SevenNet-l3i5 (machine-learned potential) predicts that CaAsO3 (space group Fm-3m, cubic) has an energy of formation of -1.81 eV/atom.

PBEsol gives HfZrWC (space group P-6m2, hexagonal) a density of states within about 0.2 eV of the Fermi level of 0.896 states/eV per atom.

r2SCAN predicts that MgCr2O4 (magnesium chromite) (space group I4_1/amd, tetragonal) (+3% biaxial strain in the (001) plane) has a lattice constant a of 6.103 Å, a lattice constant c of 7.908 Å, a density of 4.336 g/cm³, a mean distance to the nearest neighbour of 1.988 Å, a shortest distance from Mg to its first shell of neighbours of 1.986 Å and a longest distance from Mg to its first shell of neighbours of 1.986 Å. In experiments on unstrained MgCr2O4 (I41/amd), a = 5.892, c = 8.317 Å (diffraction). In experiments on unstrained MgCr2O4 (spinel, Fd-3m), the density is 4.4 g/cm³.

SevenNet-0 (machine-learned potential) gives TiMn2 (space group P63/mmc) (-1% biaxial strain in the (0001) plane) an energy relative to the unstrained cell of 1.777 meV/atom and a mean in-plane stress, positive in tension of -2.310 GPa.

PBEsol gives CoFeNi (space group P3m1, trigonal) a density of 9.015 g/cm³, a mean distance to the nearest neighbour of 2.461 Å, a lattice constant a of 2.461 Å, a lattice constant c of 6.094 Å and a mean distance from the Fe site to its 12 nearest neighbours of 2.474 Å.

HSE06@PBE predicts that an atomically thin sheet of In2PBr has an ionization energy of 5.75 eV.

MACE-MPA-0 (machine-learned potential) gives Mg2CdZnO4 (space group Cm, monoclinic) a bulk modulus of 146 GPa.

PBEsol predicts that HfZrO4 (space group I41/a) (+1.2% uniaxial strain along [001]) has a lattice constant a of 5.042 Å, a lattice constant c of 10.43 Å, a density of 8.360 g/cm³, a mean distance to the nearest neighbour of 2.054 Å, a shortest distance from Zr to its first shell of neighbours of 2.074 Å and a longest distance from Zr to its first shell of neighbours of 2.074 Å.

rev-vdW-DF2 gives ZrSi2N4 (space group R3m, rhombohedral) (remark: doubtful: it includes the strain energy of another functional's geometry) an energy of formation of -1.01 eV/atom.

PBEsol predicts that Mg4Hg2SeSTe4 (space group C2, monoclinic) has a volume of 30.7 Å³/atom.

PET-OMat-S (machine-learned potential) gives Ag9InSn2 (space group P-6m2) (+1.2% biaxial strain in the (11-20) plane) a volume of 20.0 Å³/atom.

PBEsol predicts that LaSi (space group Cmcm) has an energy of formation of -0.77 eV/atom. As measured, LaSi (Pnma) has a formation enthalpy of -130 kJ/mol (298 K).